Formula & Space group & expt. & Functional & Cell volume per atom [Å^3/atom] \\
\hline
Zn$_{2}$CdHgSe$_{4}$ & P$\bar{4}$2m, No. 111 & - & LDA & 24 \\
Ge$_{3}$C & P$\bar{4}$m2, No. 115 & - & PBE & 18 \\
Ca$_{2}$SnGe & Amm2, No. 38 & - & PBE & 28 \\
Janus SnSSe & P3m1, No. 156 & - & PBE+D3(BJ) & 24 \\
cobalt metastannate & R$\bar{3}$, No. 148 & - & r2SCAN & 11 \\
GaInN$_{2}$ & P3m1, No. 156 & - & r2SCAN & 13 \\
Si$_{3}$Ge$_{5}$ & P$\bar{4}$3m, No. 215 & - & r2SCAN & 22 \\
CdZn$_{3}$Se$_{2}$Te$_{2}$ & Cmm2, No. 35 & - & PET-OMAD-S+D3(BJ) (machine-learned potential) & 26 \\
lanthanum tantalate & Cmc2$_{1}$, No. 36 & volume = 13.70 Å³/atom (diffraction) & PBE & 14 \\
Mg$_{6}$TeSe$_{5}$ & P31m, No. 157 & - & PBEsol & 27 \\
VNbC2 & C2/m & - & PET-OMAD-S (machine-learned potential) & 10 \\
SrCa$_{2}$Ga$_{3}$Ge$_{3}$H$_{3}$ & R3, No. 146 & - & revPBE+D3(BJ) & 17 \\
Cs2SnBrClI4 & I4mm & - & PBEsol & 40 \\
SnSi3O8 & C2/m & - & SevenNet-0+D3(BJ) (machine-learned potential) & 9 \\
SiGe$_{3}$ & P$\bar{4}$m2, No. 115 & - & PET-MAD-S 1.6 (machine-learned potential) & 22 \\
TiSSe & P$\bar{3}$m1, No. 164 & - & PBE+D3(BJ) & 20 \\